{"compound": "Ba(IO3)2·H2O", "space_group": "C2/c", "measured": "formation enthalpy -1337 kJ/mol for Ba(IO3)2(H2O) (monoclinic, 298 K)", "method": "r²SCAN+rVV10", "formation energy from the elements [eV per atom]": -1.17}
{"compound": "α-GaTe", "measured": "formation enthalpy -78.8 kJ/mol, or -0.40835 eV/atom (298 K, calorimetry)", "method": "B3LYP", "remark": "it relaxed far from the starting structure", "formation energy from the elements [eV per atom]": -0.52}
{"compound": "Cu2ZnSnSe4", "space_group": "I-42m", "measured": "Cu2ZnSnSe4 (I-4): formation enthalpy -392 kJ/mol, or -0.5079 eV/atom (calorimetry of direct synthesis from the elements)", "method": "optB86b-vdW", "formation energy from the elements [eV per atom]": -0.36}
{"compound": "Ba(N3)2", "space_group": "P21/m", "measured": "formation enthalpy -5.3 kcal/mol", "method": "revPBE+D3", "formation energy from the elements [eV per atom]": -0.19}
{"compound": "Rb2Cu2TiS4", "space_group": "P42/mcm", "method": "BLYP", "formation energy from the elements [eV per atom]": -1.14}
{"compound": "USi2", "space_group": "I41/amd", "measured": "formation enthalpy -131 kJ/mol, or -0.451 eV/atom (direct-reaction calorimetry)", "method": "MACE-MPA-0 (a learned potential that was trained on PBE), at its own relaxed structure and not DFT's", "formation energy from the elements [eV per atom]": -0.31}
{"compound": "RbCoF3", "space_group": "Pm-3m", "method": "vdW-DF3-opt2", "formation energy from the elements [eV per atom]": -2.31}
{"compound": "α-NaVO3", "measured": "formation enthalpy -274.04 kcal/mol (298 K)", "method": "r²SCAN+rVV10", "formation energy from the elements [eV per atom]": -2.52}
{"compound": "YAg", "space_group": "Pm-3m", "measured": "formation enthalpy -53.6 kJ/mol", "method": "DFT-LDA", "formation energy from the elements [eV per atom]": -0.37}
{"compound": "K4Nb2S11", "space_group": "Pca21", "method": "rVV10", "formation energy from the elements [eV per atom]": -0.98}
{"compound": "orthorhombic LaGaO3", "space_group": "Pnma", "method": "MS2", "formation energy from the elements [eV per atom]": -2.77}
{"compound": "CsCl-type ScCu", "method": "DFT (PBE)", "formation energy from the elements [eV per atom]": -0.28}
{"compound": "CsDyZnTe3", "space_group": "Cmcm", "method": "DFT-LDA", "formation energy from the elements [eV per atom]": -1.09}
{"compound": "KCu3S2", "space_group": "C2/m", "method": "DFT (PBEsol)", "formation energy from the elements [eV per atom]": -0.50}
{"compound": "CuFeS2", "space_group": "I-42d", "measured": "formation enthalpy -186 kJ/mol (chalcopyrite, 298 K)", "method": "BEEF-vdW", "formation energy from the elements [eV per atom]": -0.39}
{"compound": "Ta5Ge3", "space_group": "I4/mcm", "method": "vdW-DF2", "formation energy from the elements [eV per atom]": -0.10}
{"compound": "C15 ErPt2", "measured": "formation enthalpy -323.3 kJ/mol (powder, direct synthesis calorimetry)", "method": "BEEF-vdW, with its ensemble's spread", "formation energy from the elements [eV per atom]": -1.07}
{"compound": "Li3NiCoMnO6", "space_group": "C2", "method": "optB88-vdW", "formation energy from the elements [eV per atom]": -1.84}
{"compound": "K2S", "space_group": "Fm-3m", "measured": "formation enthalpy -380.7 kJ/mol (298 K)", "method": "vdW-DF3-opt2", "formation energy from the elements [eV per atom]": -1.16}
{"compound": "chalcopyrite CdSiAs2", "space_group": "I-42d", "measured": "formation enthalpy -74.5 kJ/mol", "method": "DFT (r2SCAN)", "formation energy from the elements [eV per atom]": -0.20}
{"compound": "Tl2Hg3Se4", "space_group": "C2/c", "method": "OFR2", "formation energy from the elements [eV per atom]": -0.30}
{"compound": "TaFe2", "space_group": "P63/mmc", "measured": "formation enthalpy -57.8 kJ/mol", "method": "DFT (r2SCAN)", "formation energy from the elements [eV per atom]": -0.09}
{"compound": "sinoite (Si2ON2)", "measured": "formation enthalpy -887.5 kJ/mol (sinoite, 298.15 K)", "method": "SCAN", "formation energy from the elements [eV per atom]": -1.84}
{"compound": "NaInO2", "space_group": "R-3m", "method": "revPBE+D3", "formation energy from the elements [eV per atom]": -1.69}